Simulation summary

[r2SCAN+U] Fe12O13 [P-1]: theoretical bandgap energy = 1.3 eV
[r2SCAN+rVV10] Ti6SnTe [Pm-3]: maximum on-site magnetic moment = 0.57 μ_B, μ_0M_s = 0.41 T, magnitude of the spin polarization at the Fermi level = 5 %, magnetic energy difference ΔE = E_other − EFM (lowest-energy other order) = 4 meV per magnetic atom
[Meep, on r2SCAN with the gap of HSE06] NbIrSn [F-43m]: WGP extinction ratio at 365 nm = 40.8 dB, wire-grid polarizer transmittance at 365 nm = 64 %
[DFT (r2SCAN)] (110) Sc2MgIr2Sb2 surface [I-42d]: γ_surf = 1.1 J/m2
[DFT (r2SCAN)] InCl [Fm-3m]: net magnetic moment μ = 0.0 μB per atom
[DFT (r2SCAN)] TiSe [P63/mmc]: incompressibility = 120 GPa
[DFT (r2SCAN)] GaSiCN [R3m], temperature: 300: largest principal value of the r2SCAN BTE lattice thermal conductivity tensor at 300 K = 178.29 W m⁻¹ K⁻¹, r2SCAN-BTE orientationally averaged lattice thermal conductivity at 300 K in the isotopically pure limit = 177.52 W m⁻¹ K⁻¹, relative weight of four-phonon processes in the scattering of heat-conducting phonons at 300 K (r2SCAN Boltzmann transport) = 2.0 %, MFP below which phonons contribute 50% of κ_lat at 300 K (r²SCAN, BTE) = 432.0 nm, BTE-calculated LTC along the a axis at 300 K using r2SCAN = 178.29 W m⁻¹ K⁻¹, BTE-calculated b-direction phonon thermal conductivity κph at 300 K in r2SCAN = 178.29 W m⁻¹ K⁻¹
[DFT (PBEsol)] AcCrO3 [Pm-3m]: incompressibility = 198 GPa
[strained cells' levels (r2SCAN, without spin-orbit coupling)] Ca3Zn3Sb4 [I-43d], temperature: 300, bands: hse06, carriers: electrons, doping: 19: electron deformation potential = 1.1 eV
[r2SCAN+rVV10] Zr3Ag [Fm-3m]: cell volume per atom = 21 Å3/atom; vs expt.: Zr3Ag (P4/mmm): volume = 20.78 Å³/atom (diffraction)
[DFT (r2SCAN)] Pd4S [P-42_1c]: shear modulus μ = 39 GPa, tensile modulus = 108 GPa
[DFT (r2SCAN)] IrO2 [P4_2/mnm]: width of the hyperbolic energy window = 0.00 eV, metric chroma (C*) = 15, perceptual lightness L* = 45, a* (redness/greenness) = 15, CIE b* = -3, smallest principal plasma frequency ħω_p = 3.18 eV
[DFT (r2SCAN)] BeGeN2 [P-42c]: cell volume per atom = 9 Å3/atom
[r2SCAN, for one domain at 0 K] ScAl2N3 [Pmn2_1]: magnitude of the longitudinal piezoelectric coefficient d33 along c = 18.7 pC/N
[Boltzmann equation in the hybrid HSE06, with Ge's mass set to 28.1] GeSi2N4 [P2_1/m], temperature: 300, mass of: Ge, mass: 28.1: relative coherence contribution to the lattice thermal conductivity at 300 K (BTE, HSE06, mass of one element modified) = 0.00 %, four-phonon scattering fraction for heat-carrying phonons at 300 K (BTE, HSE06, one element's mass changed) = 3.0 %, κL-weighted median phonon MFP at 300 K (HSE06 BTE, one element's atomic mass modified) = 221.7 nm, κL along a at 300 K (HSE06 BTE, one element's mass changed) = 91.05 W m⁻¹ K⁻¹, b-axis lattice thermal conductivity κ_lat at 300 K with mass substitution on one element (HSE06, phonon BTE) = 219.91 W m⁻¹ K⁻¹, κ_lat,c (300 K, BTE, HSE06, mass substitution on one element) = 88.20 W m⁻¹ K⁻¹
[DFT (r2SCAN)] K2NbSbO6 [Fm-3m], (110) surface: γ_surf = 1.2 J/m2
[DFT (r2SCAN)] tetragonal LaC2 [I4/mmm]: formation energy = -0.3 eV per atom; vs expt.: formation enthalpy = -17 kcal/mol (298 K)
[r2SCAN+U] Mn3Ta2O8 [C2/c], temperature: 300: r2SCAN+U BTE 4ph share of heat-carrying phonon scattering at T = 300 K = 7.2 %, thermal-conductivity-weighted median phonon mean free path Λ50 at 300 K (Boltzmann transport, r2SCAN with Hubbard U) = 23.9 nm
[DFT (r2SCAN)] Ca2BiMnTe4 [Imma]: cell volume per atom = 31 Å3/atom
[the Bethe-Salpeter equation (on r2SCAN's bands)] HgSO4 [Pmn21]: S1 exciton binding energy (BSE) = 0.424 eV, energy of the first non-dark singlet exciton relative to the lowest singlet = 367 meV, singlet–triplet energy gap ΔEST = 62.5 meV
[r2SCAN with the coupling to phonons] LiN2 [R-3m], spin-orbit: if heavy: Sommerfeld coefficient γ (r2SCAN, SOC-corrected where applicable) = 3.91 mJ/(mol K²)
[anisotropic Eliashberg theory in r2SCAN] Mg3B4O [R-3m]: anisotropic Eliashberg Tc (r2SCAN) = 36.3 K
[anisotropic Eliashberg theory in r2SCAN] NiAs-type AlP [P6_3/mmc]: anisotropic Eliashberg Tc (r2SCAN, with any spin-orbit correction) = 0.0 K
[DFT (r2SCAN)] RuIr3BeSi2 [Pnma]: frequency shift per unit pressure of the highest Gamma-point phonon = 2.84 cm⁻¹ per GPa, mode Grüneisen parameter of the highest-frequency zone-center phonon = 1.75, dω/dP of the highest Raman-active mode = 2.98 cm⁻¹ per GPa, minimum Grüneisen parameter of zone-center modes above 50 cm⁻¹ = 1.37, bulk modulus B under hydrostatic conditions = 278 GPa, highest zone-centre vibrational wavenumber excluding the longitudinal-optical (LO) shift = 451 1/cm